1. zinc-blende Si$_{0.5}$Ge$_{0.5}$ (F$\bar{4}$3m), -0.5% (001) biaxial strain: LDA atomic volume 20.5 Å³/atom
2. AsB$_{2}$N (P$\bar{4}$m2), -3% uniaxial deformation along [110]: PBEsol atomic volume 9.3 Å³/atom
3. hcp zinc (P6$_{3}$/mmc): PBE atomic volume 15.1 Å³/atom [experiment: volume = 15.21 Å³/atom (diffraction)]
4. lutetium (Lu) (P6$_{3}$/mmc): AM05 atomic volume 27.8 Å³/atom [experiment: volume = 29.50 Å³/atom (diffraction)]
5. hcp Y (P63/mmc): r2SCAN atomic volume 33.5 Å³/atom [experiment: volume = 33.01 Å³/atom (diffraction)]
6. B20 ruthenium monosilicide: PBEsol atomic volume 12.9 Å³/atom
7. NiP$_{4}$Si$_{3}$ (I$\bar{4}$2m), -1% (001) biaxial strain: PBEsol atomic volume 17.1 Å³/atom [experiment: unstrained NiP4Si3 (I-42m): volume = 17.22 Å³/atom (diffraction)]
8. AlBN$_{2}$ (P$\bar{4}$m2), +4.5% (001) biaxial strain: PBEsol atomic volume 8.5 Å³/atom
9. silicon carbide (SiC) (P$\bar{6}$m2): PBEsol atomic volume 10.9 Å³/atom [experiment: SiC (R3m): volume = 10.33 Å³/atom (diffraction)]
10. cubic boron arsenide, -2.4% (111) biaxial strain: GFN1-xTB (tight binding) atomic volume 12.5 Å³/atom [experiment: unstrained BAs (F-43m): volume = 13.63 Å³/atom (diffraction)]
11. Li2PdGa (F-43m): LDA atomic volume 13.1 Å³/atom
12. NiAs-type palladium monotelluride, +0.75% (0001) biaxial strain: r2SCAN atomic volume 21.9 Å³/atom [experiment: unstrained PdTe (P63/mmc): volume = 21.17 Å³/atom (diffraction)]
13. AgAl$_{2}$Ti (P3m1): MACE-MPA-0 (machine-learned potential) atomic volume 16.7 Å³/atom
14. BaCu2S2 (I4/mmm), -3% biaxial strain in the (001) plane: PET-MAD-S 1.6 (machine-learned potential) atomic volume 18.3 Å³/atom [experiment: unstrained BaCu2S2 (Pnma): volume = 19.67 Å³/atom (diffraction)]
15. calcite CaCO3 (R-3c): PBE atomic volume 12.7 Å³/atom [experiment: volume = 12.23 Å³/atom (298 K, diffraction)]
16. rock-salt strontium selenide (Fm$\bar{3}$m): PBE atomic volume 31.3 Å³/atom [experiment: volume = 30.23 Å³/atom (diffraction)]